Calculated properties

PBE+D3 predicts that YbNaS2 in R-3m has a unit cell dimension a of 3.904 Å and a unit-cell parameter c of 19.405 Å. As measured, it has a = 3.91, c = 20 Å (diffraction).
BEEF-vdW gives MgCr2O4 (magnesium chromite) in Cmcm a volume of 9.7 Å³ per atom. Experiment gives MgCr2O4 (Fd-3m) a volume of 10.32 Å³/atom (293 K, diffraction).
DFT-PBEsol gives EuKPSe4 in P2_1/m a net magnetization of 0.98 μB/atom.
DFT-r2SCAN predicts that tetradymite-type Sb2Te2Se has an E_coh of 2.62 eV atom⁻¹.